Calculated properties

1. monoclinic AsIn₄P₂Sb (Pm): HSE06 calculated largest E_g near the Fermi energy 0.325 eV, calculated gap between the highest occupied and lowest unoccupied levels 0.325 eV
2. scheelite-type GeO₄Zr, Ag_Ge, substituted fraction x = 1/4: HSE06 calculated largest E_g near the Fermi energy 3.059 eV, calculated gap between the highest occupied and lowest unoccupied levels 1.749 eV, total spin moment per cell 1 μB, largest local spin magnetic moment μ_spin 0.288 μB
3. PSe₄Y, Sb_P in a sheet, substituted fraction x = 1/6: HSE06 calculated largest E_g near the Fermi energy 2.279 eV, calculated gap between the highest occupied and lowest unoccupied levels 2.279 eV
4. monoclinic Hf₂Se₈SnZr (P2/m), As_Se (site 3 of 4), substituted fraction x = 1/16: HSE06+D3(BJ) calculated largest E_g near the Fermi energy 0.223 eV, calculated gap between the highest occupied and lowest unoccupied levels 0.000 eV
5. ZnInF5 (C2/c), O substituting for F (site 1 of 3), 1 in 20: GAM (remark: doubtful) calculated largest E_g near the Fermi energy 2.120 eV
6. rhombohedral HfMn₂O₆Sn (R3), Ga_Mn (6-fold site), substituted fraction x = 1/8: SOGGA (remark: doubtful: the moment doesn't fit the electron count, so bands are partly filled on this k-mesh) calculated largest E_g near the Fermi energy 0.802 eV, calculated gap between the highest occupied and lowest unoccupied levels 0.000 eV
7. cubic CdMg₃S₄ (P-43m), Hg_Cd, substituted fraction x = 1/8: HSE06 calculated largest E_g near the Fermi energy 3.661 eV, calculated gap between the highest occupied and lowest unoccupied levels 3.661 eV
8. BeZnS2 (Pna21), neutral Be vacancy, 32-atom cell: HSE06 calculated largest E_g near the Fermi energy 3.996 eV, calculated gap between the highest occupied and lowest unoccupied levels 0.000 eV, total spin moment per cell 2 μB, largest local spin magnetic moment μ_spin 0.317 μB
9. tetragonal As₃Be₄Na (P4/mmm), Li_Na, substituted fraction x = 1/8: r2SCAN calculated largest E_g near the Fermi energy 0.544 eV, calculated gap between the highest occupied and lowest unoccupied levels 0.544 eV
10. orthorhombic BrF₃PdRb₂ (Amm2), neutral v_Rb, supercell of 28 atoms: r2SCAN+D3(BJ)-ATM calculated largest E_g near the Fermi energy 1.692 eV, calculated gap between the highest occupied and lowest unoccupied levels 0.102 eV
11. monoclinic HgS₂Zn (Pm), neutral v_S (site 5 of 6), supercell of 24 atoms: r2SCANh calculated largest E_g near the Fermi energy 1.310 eV, calculated gap between the highest occupied and lowest unoccupied levels 1.310 eV
12. monoclinic Ge₄SeSn₂Te₅ (Pm): r2SCANh (remark: doubtful) calculated largest E_g near the Fermi energy 0.474 eV, calculated gap between the highest occupied and lowest unoccupied levels 0.474 eV
13. rhombohedral GaIn₂N₄Sc (R3m), Cd_In (site 2 of 2), substituted fraction x = 1/8: HSE06 (remark: doubtful: a missing or small moment may come from starting with too little spin, or none) calculated largest E_g near the Fermi energy 2.065 eV, calculated gap between the highest occupied and lowest unoccupied levels 0.000 eV
14. monoclinic Cl₈Hg₂PdRb₂ (C2/m), S_Cl (1-fold site), substituted fraction x = 1/16: HSE06 calculated largest E_g near the Fermi energy 1.991 eV, calculated gap between the highest occupied and lowest unoccupied levels 1.991 eV, total spin moment per cell 1 μB, largest local spin magnetic moment μ_spin 0.401 μB
15. monoclinic Cu₂ScTe₄Y (P2/m), La_Y, substituted fraction x = 1/4: HSE06 calculated largest E_g near the Fermi energy 0.894 eV, calculated gap between the highest occupied and lowest unoccupied levels 0.894 eV
16. orthorhombic MgN₂Zr (Pnma), Cu_Mg, substituted fraction x = 1/8: r2SCAN calculated largest E_g near the Fermi energy 0.876 eV, calculated gap between the highest occupied and lowest unoccupied levels 0.766 eV
17. tavorite-type CoFLiO₄S, neutral Hᵢ, supercell of 32 atoms: r2SCAN+rVV10 calculated largest E_g near the Fermi energy 1.409 eV, calculated gap between the highest occupied and lowest unoccupied levels 0.000 eV
18. scheelite CaO₄W, Rh_W, x_Rh = 12.5%: PBEsol0 (remark: doubtful) calculated largest E_g near the Fermi energy 2.498 eV
19. triclinic Ca₄N₄Ti (P-1): r2SCAN calculated largest E_g near the Fermi energy 1.935 eV, calculated gap between the highest occupied and lowest unoccupied levels 1.935 eV
20. rhombohedral Ag₃Bi₂CsRb₂ (R-3m), Zn_Ag, substituted fraction x = 1/12: HSE06 calculated largest E_g near the Fermi energy 1.399 eV, calculated gap between the highest occupied and lowest unoccupied levels 0.000 eV
21. Cd3Zn5S4Se4 (P3m1), I substituting for Se (site 1 of 4), 1 in 12: HSE06 calculated largest E_g near the Fermi energy 1.328 eV, calculated gap between the highest occupied and lowest unoccupied levels 0.000 eV
22. CdI2-type NiO₂: LDA calculated largest E_g near the Fermi energy 0.752 eV, calculated gap between the highest occupied and lowest unoccupied levels 0.752 eV
23. trigonal SeTe₇Zn₈ (P3m1), neutral v_Te (site 2 of 7), supercell of 48 atoms: r2SCAN0 calculated largest E_g near the Fermi energy 2.504 eV, calculated gap between the highest occupied and lowest unoccupied levels 2.504 eV
24. cubic AsF₆NaRb₂ (Fm-3m), neutral v_Na, supercell of 40 atoms: PBEsol calculated largest E_g near the Fermi energy 4.120 eV, calculated gap between the highest occupied and lowest unoccupied levels 0.000 eV
25. triclinic Ge₁₁Si₅ (P1): DD-PBE0 calculated largest E_g near the Fermi energy 0.758 eV, calculated gap between the highest occupied and lowest unoccupied levels 0.758 eV
26. trigonal Ba₃Cu₂Mg₂Sb₄ (P-3m1): r2SCAN calculated largest E_g near the Fermi energy 0.401 eV, calculated gap between the highest occupied and lowest unoccupied levels 0.401 eV
27. monoclinic O₄Sn₃ (P2₁/c), Ir_Sn (6-fold site), substituted fraction x = 1/12: DD-RSH-CAM (remark: doubtful) calculated largest E_g near the Fermi energy 2.111 eV; vs experiment: O4Sn3 (P21/c): band gap 2.61 eV (nanostructure, diffuse reflectance)
28. monoclinic O₃Sc₂, Cd_Sc (site 2 of 3), substituted fraction x = 1/18: LDA (remark: doubtful: the moment doesn't fit the electron count, so bands are partly filled on this k-mesh) calculated largest E_g near the Fermi energy 3.312 eV, calculated gap between the highest occupied and lowest unoccupied levels 0.000 eV; vs experiment: undoped O3Sc2 (Ia-3): band gap 6.0 eV (approximate)
29. tetragonal Ge (P4₃2₁2), Zn_Ge (site 1 of 2), substituted fraction x = 1/48: r2SCAN calculated largest E_g near the Fermi energy 0.304 eV, calculated gap between the highest occupied and lowest unoccupied levels 0.017 eV
30. La2MoO6 (P21/c), neutral O vacancy (site 3 of 3), 36-atom cell: r2SCAN+rVV10 (remark: doubtful: a label or description may not fit the structure that was computed) calculated largest E_g near the Fermi energy 2.307 eV, calculated gap between the highest occupied and lowest unoccupied levels 0.476 eV; vs experiment: undoped La2MoO6 (I-42m): band gap 3.65 eV (powder, absorption edge from reflection spectrum)
31. ZnGa2SSe3 (P1), Hg substituting for Zn, 1 in 5: RS-DDH calculated largest E_g near the Fermi energy 2.612 eV, calculated gap between the highest occupied and lowest unoccupied levels 2.612 eV
32. paraguanajuatite (bismuth selenide), iridium incorporated on the bismuth sublattice, on 1 of 14 sublattice sites: HSE06 calculated largest E_g near the Fermi energy 0.803 eV, calculated gap between the highest occupied and lowest unoccupied levels 0.803 eV; vs experiment: undoped Bi2Se3 (tetradymite type, R-3m): band gap 0.28 eV